Compound & Symmetry & Functional & Net moment [μB/atom] & measured \\
\hline
orthorhombic AuFeOS & Cmme & LDA & 0.00 & - \\
rhombohedral CuGaInO4 & R3m & SCAN & 0.15 & - \\
monoclinic BaCoF7Fe & C2 & PBE+U & 0.00 & - \\
perovskite-type BGdRh3 & - & PBE+U & 1.38 & saturation moment per atom 1.374 μB (cubic perovskite, ceramic, 2 K, isothermal magnetisation) \\